When In3GaSe2S2 (R3m) (+3% uniaxial strain along [11-20], other dimensions held) is calculated with DD-RSH-CAM+SOC, the computed minimum direct band gap is 1.503 eV. When B4CO4 (I-4, no. 82) is calculated with TASK, the computed minimum direct band gap is 7.193 eV. When KAg2BiCl6 (R-3) is calculated with PBEsol, the computed minimum direct band gap is 2.928 eV. We ran PBEsol on ZrO2 (Pca21, no. 29) ((010) in-plane biaxial strain of +1%) and found that its computed minimum direct band gap is 3.914 eV. As measured, unstrained ZrO2 (monoclinic, P21/c) has a smallest direct gap of 5.3 eV (electron energy loss spectroscopy).